DFT results

With BEEF-vdW, we obtain for 1T-SiTe2 (+1% uniaxial strain along [11-20]) a mean carrier speed at the Fermi energy of 5.064 10⁵ m/s, an energy difference ΔE with respect to the unstrained lattice of 0.314 meV per atom and a tension-positive uniaxial stress of 0.344 GPa.

With TM, we obtain for AlCdGaSSe3 (P1) a volume per atom of 24.5 Å³ per atom.

With PBEsol, we obtain for As4Ga5InNP (Pmm2) (remark: without LO-TO splitting) a highest Γ-point phonon frequency of 567 cm^-1.

Calculations on ordered Zr0.5Hf1.5Ta (P4/mmm) with r²SCAN yield a c-axis resistivity–mean free path product of 16.08 10⁻¹⁶ Ω m².

Calculations on Au2S (Pn-3m) (at 1 GPa) with PBEsol yield a volume per atom of 23.6 Å³ per atom. As measured, Au2S (Pn-3m) at ambient pressure has a volume of 21.09 Å³/atom (diffraction).

With HSE06, we obtain for AuCa2 (Cmce) (+0.5% uniaxial strain along [100]) a calculated band gap E_g of 0.00 eV.

With SCAN, we obtain for GaScSiZn (Pmmm) (on the lattice of ScZnGaAl) (remark: doubtful) a mean carrier speed at the Fermi energy of 6.472 10⁵ m/s.

With TASK, we obtain for Mg2ScNbO6 (C2/m) a calculated direct gap E_g,dir of 3.547 eV.

With SCAN+rVV10, we obtain for BaI6KRbSr (R3) a volume per atom of 50.4 Å³ per atom.

With HSE06, we obtain for AuILi2 (Fm-3m) a calculated density of 6.318 g/cm³, a nearest-neighbor distance averaged over all atoms of 3.066 Å, a unit cell dimension a of 7.081 Å and a ⟨d_NN⟩ (Li site, 8-fold coordination) of 3.066 Å.

With r²SCAN, we obtain for Ba2Ga4Se5Te3 (Pm) a volume per atom of 31.9 Å³ per atom.

Calculations on Ge5Sn (P-3m1) with r²SCAN yield a volume per atom of 24.8 Å³ per atom.